First-principles data

tetragonal Mn2ZnGa (I4/mmm) by HISS => density of states within about 0.4 eV of the Fermi energy 0.386 states/eV per atom, largest local spin magnetic moment μ_spin 3.799 μ_B
orthorhombic NbMoIr2Co4 (Cmmm) by DFT (PBEsol) => volume per atom 12.4 A^3/atom
tetragonal ordered FeS0.5Te0.125Se0.375 (I4mm), uniaxial [100] strain of +2.4% by rev-vdW-DF2 => calculated band gap 0.00 eV
CdSn5Te6 (C2/m) by BEEF-vdW => formation energy from the elements -0.29 eV per atom
Ba6SnO8 (Fm-3m) by HSE06 hybrid DFT => average electron effective mass 0.43 m_0
BaZn2Al (Cmcm) by DFT (PBEsol) => formation energy from the elements -0.18 eV per atom
kotulskite (PdTe) (P63/mmc), +2.25% shear strain between [1-100] and [0001] by PBEsol+SOC => density of states within about 0.2 eV of the Fermi energy 0.500 states/eV per atom, average Fermi velocity 5.563 10⁵ m/s
CoNiAl3 (Imm2) by PET-OMat-S (machine-learned potential) => volume per atom 13.3 A^3/atom
Nb5Pb (Cmmm), -0.5% biaxial strain in the (010) plane by r2SCAN meta-GGA => volume per atom 18.8 A^3/atom
tetragonal Mn4Co2GaSi (P-4m2), +1.2% (001) biaxial strain by DFT (PBEsol) (remark: doubtful) => lattice constant a 3.998 Å, lattice constant c 5.557 Å, D_calc 8.142 g cm⁻³, average nearest-neighbour interatomic distance 2.422 Å, shortest Ga–neighbor distance in the first coordination shell 2.456 Å, maximum first-shell bond length around gallium 2.460 Å
BaTeCl (C2/m) by SevenNet-l3i5 (machine-learned potential) (remark: doubtful: it relaxed to a cell whose proportions differ from the given one's by over 8%; without LO-TO splitting) => top zone-centre optical mode 192 cm⁻¹
monoclinic ZnInSiN3 (Cc), cell parameters taken from ZnInGeN3 by DFT (PBEsol) => m_h* (harmonic average over directions) 0.810 m_0
tetragonal LaIrFeB2 (I-4m2) by DFT-LDA => volume per atom 14.1 A^3/atom
Fe3NiSi4 (R3), at 2.5 GPa by DFT (PBEsol) => density of states within about 0.2 eV of the Fermi energy 0.499 states/eV per atom, spin polarization near the Fermi level -53.66 %, largest local spin magnetic moment μ_spin 0.645 μ_B, MAE (positive for easy axis) -0.014 meV/atom, magnetocrystalline anisotropy energy per unit volume (positive values favor an easy axis) -0.213 MJ/m³, M_orb for the most magnetic atomic species 0.016 μ_B
cubic TiMnCo4 (F-43m), -1.5% (001) biaxial strain by MACE-MPA-0 (machine-learned potential) => strain energy E_s 4.373 meV/atom, mean in-plane normal stress in the tension-positive convention -3.898 GPa
α-rhombohedral boron by r2SCAN meta-GGA => average electron effective mass 0.64 m_0 [observed: B (β-rhombohedral, R-3m): electron mass = 4.5 m_e]
rhombohedral Mg2NiGaO6 (R3), -1% (0001) biaxial strain by vdW-DF2 => density of states within about 0.2 eV of the Fermi energy 0.574 states/eV per atom, spin polarization near the Fermi level -77.65 %, largest local spin magnetic moment μ_spin 0.198 μ_B
orthorhombic Ga2AlAs3 (Cmc21) by MACE-MPA-0+D3(BJ) (machine-learned potential) => volume per atom 22.9 A^3/atom
magnesium metatitanate perovskite (Pnma) by MACE-MPA-0 (machine-learned potential) => K_0 186 GPa [observed: MgTiO3 (R-3): bulk modulus = 161 GPa (single crystal, high-pressure single-crystal X-ray diffraction)]
triclinic manganese(II) hexafluorotitanate (MnTiF6) (P-1), -1% (010) biaxial strain by HSE12s => largest local spin magnetic moment μ_spin 4.466 μ_B
tetragonal YGa2Sb (P4/mmm) by DFT (PBEsol) => formation energy from the elements -0.55 eV per atom
cubic WRh3 (Pm-3m) by r2SCAN meta-GGA => formation energy from the elements -0.23 eV per atom
orthorhombic Hf3NbCN2 (Imm2) by optB88-vdW => calculated band gap 0.00 eV
monoclinic Ti8Co6PdPt (P2/m) by TM => net magnetic moment μ 0.43 μ_B/atom
tetragonal Ag3BiSe4 (I-42m), under biaxial strain of +2.4% in the (001) plane, other dimensions fixed by vdW-DF-cx => density of states within about 0.2 eV of the Fermi energy 0.735 states/eV per atom, strain energy E_s 11.25 meV/atom, mean in-plane normal stress in the tension-positive convention 2.476 GPa
triclinic C11H13ClN2O (P-1) by HSE06+D3 => maximum first-shell bond length around oxygen 1.004 Å
hexagonal uranium(VI) oxide (UO3) (P6/mmm) by DFT (PBEsol) => formation energy from the elements -2.98 eV per atom [observed: UO3 (γ): formation enthalpy = -1223.8 kJ/mol (298.15 K)]
orthorhombic CsMg2Cu2As3 (Pmmm), at a pressure of 1.5 GPa by HSE06 hybrid DFT => calculated band gap 0.00 eV
tetragonal Sn8GePb7 (P-4) by MS1 => density of states within about 0.4 eV of the Fermi energy 0.197 states/eV per atom
tetragonal Ba9Ge4O (I4/m) by SevenNet-0 (machine-learned potential) => formation energy from the elements -0.82 eV per atom
tetragonal Ta3As4 (I4/mmm) by r2SCAN meta-GGA => volume per atom 17.0 A^3/atom
Na2FeC5N6H4O3 (Pnnm), -1% biaxial strain in the (001) plane by r2SCAN meta-GGA => wavenumber of the lowest-lying optical phonon at the Brillouin zone centre (negative if imaginary) 14.41 cm⁻¹